LaGa₂ (P6/mmm, no. 191)
functional: DFT (PBE)
atomic volume: 24.2 A^3/atom
experiment: volume 23.71 Å³/atom (diffraction)

HfSeS (P3m1, no. 156)
functional: r²SCAN+D4
atomic volume: 24.2 A^3/atom

Ti₃InN (Pm3̄m, no. 221)
functional: r2SCAN meta-GGA
atomic volume: 14.8 A^3/atom

NaCaPt₂P₂ (P6̄m2, no. 187)
functional: DFT (PBEsol)
atomic volume: 19.6 A^3/atom

RbBeP (P6₃/mmc, no. 194)
functional: r²SCAN+rVV10
atomic volume: 22.2 A^3/atom

MgIrAl2 (Cmcm)
functional: DFT (PBEsol)
atomic volume: 16.8 A^3/atom

KBi (P4/mmm)
functional: vdW-DF-cx
atomic volume: 34.5 A^3/atom

GaOF (Pmn2₁, no. 31)
functional: r2SCAN meta-GGA
atomic volume: 10.5 A^3/atom

PtGeSe (Pca2₁, no. 29)
functional: r2SCAN meta-GGA
atomic volume: 18.6 A^3/atom
experiment: volume 18.24 Å³/atom (diffraction)

cubic NaTaO₃
functional: rev-vdW-DF2
atomic volume: 12.4 A^3/atom
experiment: volume 12.15 Å³/atom (diffraction)

PON (Ima2, no. 46)
functional: DFT (PBEsol)
atomic volume: 13.5 A^3/atom

KTbTl4Pb2 (P4/mmm)
functional: r2SCAN meta-GGA
atomic volume: 29.0 A^3/atom

LuPd₂Au (P4₂/mmc, no. 131)
functional: r2SCAN meta-GGA
atomic volume: 17.2 A^3/atom

Bi₂CdSe₃Cl₂ (C2/m, no. 12)
functional: r2SCAN meta-GGA
atomic volume: 27.3 A^3/atom

ZrNi₄P₂ (P4₂/mnm, no. 136)
functional: r2SCAN meta-GGA
atomic volume: 12.0 A^3/atom

ZrB₁₂ (Fm3̄m, no. 225)
functional: r2SCAN meta-GGA
atomic volume: 7.8 A^3/atom
experiment: volume 7.82 Å³/atom (293 K, diffraction)

Lu₂ScIr₃ (P3̄m1, no. 164)
functional: r2SCAN meta-GGA
atomic volume: 17.9 A^3/atom

half-Heusler MgPtSn
functional: DFT (PBEsol)
atomic volume: 20.6 A^3/atom

Cs₂SrCdBr₆ (I4/m, no. 87)
functional: r²SCAN+rVV10
atomic volume: 36.5 A^3/atom

PbSn₂ (I4₁/amd, no. 141)
functional: r2SCAN meta-GGA
atomic volume: 37.5 A^3/atom

Ti₅SiSb₂ (I4/mcm, no. 140)
functional: r²SCAN+rVV10
atomic volume: 17.1 A^3/atom

BaSiN₂ (Cmce, no. 64)
functional: r2SCAN meta-GGA
atomic volume: 15.2 A^3/atom
experiment: volume 15.09 Å³/atom (150 K, diffraction)

Li₉Y (R3̄m, no. 166)
functional: r2SCAN meta-GGA
atomic volume: 23.5 A^3/atom

KNaSe₂S (P2₁, no. 4)
functional: r²SCAN+rVV10
atomic volume: 25.8 A^3/atom

Al₃BC (P6₃/mmc, no. 194)
functional: r²SCAN+rVV10
atomic volume: 12.0 A^3/atom

ZnGeTeO₆ (P312, no. 149)
functional: r2SCAN meta-GGA
atomic volume: 10.8 A^3/atom

Ti(SeO₃)₂ (P3̄, no. 147)
functional: r²SCAN+rVV10
atomic volume: 13.9 A^3/atom
experiment: Ti(SeO3)2 (P21/c): volume 13.75 Å³/atom (diffraction)

GeSb2O6 (P312)
functional: r²SCAN+rVV10
atomic volume: 12.2 A^3/atom

zircon LuVO₄
functional: r²SCAN+rVV10
atomic volume: 12.6 A^3/atom
experiment: volume 12.80 Å³/atom (298 K, diffraction)

Ti2W4Tc (I4/mmm)
functional: DFT (PBEsol)
atomic volume: 15.3 A^3/atom

α-TeO₂ (P4₁2₁2, no. 92)
functional: r²SCAN+rVV10
atomic volume: 14.6 A^3/atom
experiment: volume 14.66 Å³/atom (diffraction)

Cs2ClF3 (I4mm)
functional: r2SCAN meta-GGA
atomic volume: 27.1 A^3/atom